First-principles data

Compound	Symmetry	Case	Method	Remark	Result	measured
Ca2MgO3	P-3m1, trigonal	strontium replacing magnesium	the study of a defect in DD-RSH-CAM (with r2SCAN's lattice and size correction)	-	DD-RSH-CAM donor transition level below the conduction band minimum 6.44 eV; DD-RSH-CAM acceptor ionisation energy of the defect, measured from the valence band edge 7.13 eV; DD-RSH-CAM energy separation between the deepest defect level and the nearer of the VBM and CBM 1.14 eV	-
Fe4O5	Cmcm, orthorhombic	-	r2SCAN+U	-	compression modulus 189 GPa	bulk modulus = 190 GPa (single-crystal and powder X-ray diffraction in neon)
Li7W5O16	P-1	-	r2SCAN+U	the magnetic order is undecided	highest magnetic moment on any atom 0.43 μB; μ0M 0.00 T	-
PbFCl-type BaBrF	-	-	DFT-r2SCAN	-	compression modulus 41 GPa	bulk modulus = 42 GPa (powder, high-pressure X-ray diffraction)
Sr4Sn11IrO16	P1, triclinic	-	DFT-r2SCAN	the magnetic order is undecided	magnetization M 0.03 μB/atom	-
Y11Pd4Cd9	Cmmm	-	DFT-r2SCAN	-	ρ 6.89 g cm⁻³; ΔE vs. competing phases -16 meV per atom; cohesive energy (E_coh) 3.56 eV per atom; density of states at the Fermi level 0.70 per eV per atom	-
Fe6Ga2B	P-62m, hexagonal	-	DFT-r2SCAN	-	atomic volume 11.6 A^3/atom	-
Ni5P4	P63mc	-	DFT-r2SCAN	-	magnetization M 0.00 μB/atom	-
ZrMoN2	P63/mmc, hexagonal	(10-13)-oriented surface	DFT-r2SCAN	-	γ_surf 1.27 J m-2	-
LiV3O8	P21/m	-	DFT-r2SCAN	-	electron polaron level depth (E_CBM − ε_pol) 0.68 eV; self-trapping energy of the electron polaron 0.21 eV	-
ordered Ag2Te0.5Se2.5	I4/m, tetragonal	-	r2SCAN+rVV10	-	ρ 7.38 g cm⁻³; ΔE vs. competing phases 4 meV per atom; cohesive energy (E_coh) 2.96 eV per atom; density of states at the Fermi level 0.44 per eV per atom	-
Mg2HgSe3	Cc, monoclinic	(010)-oriented surface	r2SCAN+rVV10	-	γ_surf 0.47 J m-2	-
B2 CoAl	Pm-3m, cubic	(211)-oriented surface	DFT-r2SCAN	-	γ_surf 2.72 J m-2	-
Li2Sn2S3	C2/c	-	DFT-HSE06	-	calculated band gap Eg 0.84 eV	-
Y5Sb3	P63/mcm, hexagonal	-	DFT-PBEsol	-	calculated band gap Eg 0.00 eV	-
Nd(OH)2Br	P21/m, monoclinic	-	DFT-r2SCAN	-	ΔEf -2.17 eV per atom	-
N2SeS2O2	C2/c, monoclinic	(10-1)-oriented surface	r2SCAN+rVV10	-	γ_surf 0.18 J m-2	-
BaY2NiO5	Immm, orthorhombic	-	r2SCAN+U	-	ρ 6.11 g cm⁻³; ΔE vs. competing phases 9 meV per atom	-
La3Ni2B2N3	I4/mmm, tetragonal	neutral nitrogen vacancy defect, N-rich	DFT-r2SCAN	-	E_f 2.92 eV	-
Sr7Ge3O2	Cmmm, orthorhombic	-	DFT-r2SCAN	-	ΔEf -1.32 eV per atom	-
Sc4S3	Cmmm	-	DFT-r2SCAN	-	shear modulus 54 GPa; Young's modulus 136 GPa	-
Li3GdI3Br3	Cm, monoclinic	-	r2SCAN+rVV10	-	ΔEf -1.65 eV per atom	-
CuGeAsS	Pmn21	-	a search for surface states (r2SCAN)	-	calculated portion of the bandgap spanned by surface states 0.00 eV; calculated energy by which filled surface states extend into the bandgap 0.00 eV; calculated extent of unoccupied surface states into the band gap 0.00 eV	-
Cu2CdSiTe2S2	C2, monoclinic	-	DFT-r2SCAN	-	magnetization M 0.00 μB/atom	-
Mg3ZnN	Pm-3m	(100) surface	DFT-r2SCAN	on the Mg2N side of (100), C next to Mg, H to N	r2SCAN dissociative adsorption energy of CH4 (adjacent fragments) 0.12 eV	-
cinnabar-type HgTe	-	-	optB86b-vdW	-	magnetization M 0.00 μB/atom	-
YSbSe3	R3m, rhombohedral	-	r2SCAN+D4	-	compression modulus 33 GPa	-
Bi7Cd16ScSb8O48	R3	-	r2SCANh	-	calculated band gap Eg 3.30 eV	-
Ca8Sn15SiO40	Cm, monoclinic	-	DFT-HSE06	-	calculated band gap including spin-orbit coupling 3.20 eV; ρ 5.14 g cm⁻³; ΔE vs. competing phases 116 meV per atom	-
orthorhombic LiGaS2	-	(010)-oriented surface	r2SCAN+rVV10	-	γ_surf 0.64 J m-2	-
SbAsO4	P21/m	-	DFT-r2SCAN	-	electronic contribution to the dielectric constant from r2SCAN 3.91	-
ordered In0.75Al0.25As	P-43m, cubic	nickel replacing aluminum	the study of a defect (r2SCAN+rVV10, along one configuration coordinate)	-	FWHM of the defect emission band at 300 K 0.21 eV; defect electron-phonon coupling strength (Huang-Rhys S) 7.4	-